Calculated properties

According to vdW-DF-cx, tetragonal LaAuAl₃ (1 0 0) (I4mm, tetragonal) (4.4 Å film) has a density of states within about 0.2 eV of the Fermi level of 0.598 states/eV per atom.
At the PBEsol level, orthorhombic Zn₄Te₂SSe (Amm2, orthorhombic) shows a volume of 24 Å³ per atom.
According to PBEsol, tetragonal Ag₂S (1 0 0) (P4₃2₁2, tetragonal) (8.9 Å film) has an electron affinity of 4.5 eV. Measurements on Ag2S (P21/c) find an electron affinity of 3.66 eV.
According to HSE06@PBE, WS2 (P63/mmc) has a computed band gap of 1.3 eV. Experiment gives it a band gap of 1.4 eV (layered van der Waals crystal, 300 K, ionic liquid-gated ambipolar transistor transfer curves).
According to PBEsol, the (100) surface of RuIrNiSi6 (Imm2) (5.8 Å film) has a density of states within about 0.2 eV of the Fermi level of 0.313 states/eV per atom.
At the rSCAN level, a two-dimensional structure of 2H-NbS₂ (1 layer) shows a work function of 6.2 eV.
According to PET-OMAD-S (machine-learned potential), orthorhombic SnSi₄Ge₂C₃ (Imm2, orthorhombic) has a volume of 15 Å³ per atom.
According to PBE, monoclinic Na₂AlGaSi₄O₁₂ (C2, monoclinic) (remark: doubtful) has a hole mass (harmonic mean over directions) of 4.883 m_e.
According to HSE06+D3(BJ), trigonal GaAlPSb (112̄0) (P3m1, trigonal) (6.1 Å film) has an ionization energy of 5.4 eV.
At the LDA level, orthorhombic Al₃P₂As (1 0 0) (Pmn2₁, orthorhombic) (5.9 Å film) shows an electron affinity of 5.3 eV.
According to PBE, delta′-NbN (P63/mmc) (remark: doubtful: it includes the strain energy of another functional's geometry) has a formation energy of -1.3 eV per atom. Experiment gives NbN (phase not stated) a formation enthalpy of -56.2 kcal/mol (298 K).
According to MS2, a slab model of the (001) surface of NbC (about 11 Å thick, with Ta for the outermost Nb) has a density of states within about 0.2 eV of the Fermi level of 0.378 states/eV per atom.
At the PBE level, an As dopant on a Ge site (site 4 of 7) in monoclinic SnGe₇Si₂ (Cm, monoclinic) (1 in 21) (remark: doubtful: it includes the strain energy of another functional's geometry) shows a substitution energy of 0.5 eV.
According to r²SCAN, ZrWN2 (P-6m2) has a density of states within about 0.4 eV of the Fermi level of 0.356 states/eV per atom.
At the LDA level, a slab model of the (001) surface of Sn (about 9 Å thick) shows a density of states within about 0.2 eV of the Fermi level of 0.538 states/eV per atom.
At the PBE+D3(BJ) level, 3R-MoSSe (R3m, rhombohedral) shows a lattice constant a of 3.216 Å and a lattice constant c of 18.39 Å.
At the BLYP level, the neutral Mg vacancy in monoclinic MgSiO₃ (C2/m, monoclinic) (30-atom cell) (remark: doubtful: the moment doesn't fit the electron count, so bands are partly filled on this k-mesh) shows a computed widest gap near the Fermi level of 4.397 eV and a computed gap between filled and empty levels of 0.000 eV. In experiments on undoped MgSiO3 (enstatite, Pbca), the band gap is 8.8 eV (300 K, normal-incidence specular reflectance).
According to PBE, a N dopant on a C site in NaCl-type HfC (1 in 16) (remark: doubtful: it includes the strain energy of another functional's geometry) has a substitution energy of -2.1 eV.
At the rev-vdW-DF2 level, a two-dimensional structure of rhombohedral La₂GeBr₂ (R3̄m, rhombohedral) (3 layers) shows an ionization energy of 4.9 eV.
At the r²SCAN level, rhombohedral NiCoO₂ (112̄0) (R3̄m, rhombohedral) (4.2 Å film) (remark: doubtful: it includes the strain energy of another functional's geometry) shows a surface energy of 1.8 J/m².
According to PBE, the neutral P self-interstitial in enargite-type Cu₃PS₄ (32-atom cell) has a largest shift of a host atom of 0.988 Å.
At the r²SCAN level, rhombohedral Zn₃SSe₂ (R3, rhombohedral) shows a density of 4.937 g/cm³, a mean distance to the nearest neighbour of 2.383 Å, a lattice constant a of 6.814 Å, a lattice constant c of 19.38 Å and a mean distance from Zn to its 4 nearest neighbours of 2.415 Å.
At the LDA level, cubic Sr₂CoH₆ (1 1 1) (Fm3̄m, cubic) (4.3 Å film) shows a computed band gap of 0.0 eV.
According to PBE, orthorhombic VCoAg (1 0 0) (Imm2, orthorhombic) (4.5 Å film) (remark: doubtful) has a work function of 4.1 eV.